Computed values

compound & symmetry & method & mean atomic volume [Å³/atom] & measured \\
\hline
4H(b)-TaSe2 & - & PBE+D3(BJ) & 20.9 & volume = 21.75 Å³/atom (diffraction) \\
delta′-Ti2N & I41/amd & PBEsol & 12.3 & volume = 12.58 Å³/atom (diffraction) \\
Cu2Ga2SeS3 & I4/mmm, tetragonal & r2SCAN & 16.5 & - \\
Hf2SnGeSi4O16 & P-4m2, tetragonal & PBE & 10.7 & - \\
AlInGa2O6 & R3 & PBEsol & 10.1 & - \\
K9Te3HF2 & P-3m1, trigonal & PBEsol & 28.7 & - \\
HgTe & F-43m & PBE+D4 & 35.1 & volume = 33.85 Å³/atom (diffraction) \\
wurtzite GaP & - & PBE & 20.9 & GaP (F-43m): volume = 20.24 Å³/atom (diffraction) \\
SnPbSe2 & P4/mmm, tetragonal & PET-OMAD-S (machine-learned potential) & 27.4 & - \\
Cd2ZnTe3 & Imm2, orthorhombic & PET-MAD-S 1.6+D3(BJ) (machine-learned potential) & 32.2 & - \\
TaSi2 & I4/mmm, tetragonal & PBEsol & 14.4 & TaSi2 (P6422): volume = 14.47 Å³/atom (diffraction) \\
Ta2Mo8Ge3Si3 & C2, monoclinic & PBE & 15.2 & - \\
ZrTi2Si3O12 & P1, triclinic & PBE & 17.1 & - \\
SnCuO2 & P4mm, tetragonal & r2SCAN+D3(BJ) & 16.0 & - \\
Li3As & P63/mmc, hexagonal & MACE-MPA-0 (machine-learned potential) & 16.3 & volume = 16.27 Å³/atom (diffraction) \\
Ta4Fe4Bi3Sb & P-43m, cubic & rSCAN & 18.1 & - \\
VC & Immm, orthorhombic & GFN1-xTB (tight binding) & 8.8 & VC (Fm-3m): volume = 9.14 Å³/atom (diffraction) \\
SnPtSe4 & C2/c, monoclinic & optB88-vdW & 24.9 & - \\
Cs2SnPbI6 & P4/mmm & PET-MAD-S 1.6 (machine-learned potential) & 49.7 & - \\
Sr2HfO4 & Pbam & PBE & 15.1 & - \\
SnPbSi2S6 & R3 & PET-OMAD-S (machine-learned potential) & 26.4 & - \\
alpha-GaPO4 & P3121, trigonal & SevenNet-0 (machine-learned potential) & 13.7 & volume = 12.74 Å³/atom (293 K, diffraction) \\
alpha-GeTe & - & PW91 & 28.2 & GeTe (Fm-3m): volume = 26.81 Å³/atom (diffraction) \\
Te2MoO9 & P-3m1, trigonal & PET-OMAD-S (machine-learned potential) & 14.4 & - \\